formula & symmetry & case & method & mean atomic volume [Å3/atom] & measured \\
\hline
Y$_2$AuPd & Fm$\bar{3}$m & - & r²SCAN & 22.3 & - \\
Ca$_2$Sn$_3$Zn & P1 & - & HSE & 26.5 & - \\
AuCuZn & P3m1 & - & MACE-MPA-0 (machine-learned potential) & 14.9 & - \\
SnTaNbO6 & Cm & +0.5% biaxial strain in the (001) plane & SevenNet-l3i5 (machine-learned potential) & 15.1 & - \\
Lu$_2$BiPO$_8$ & C2 & - & GGA-PBEsol & 11.7 & - \\
wurtzite CdSe & - & under uniaxial strain of +1% in the [1$\bar{1}$00] direction & BEEF-vdW & 30.7 & unstrained CdSe (P63mc): volume 28.05 Å³/atom (diffraction) \\
Cu$_2$GaBTe$_4$ & I$\bar{4}$ & under uniaxial strain of -0.5% in the [100] direction & rev-vdW-DF2 & 25.4 & - \\
Lu$_6$N$_3$S$_2$O & C2/m & - & r²SCAN+rVV10 & 15.0 & - \\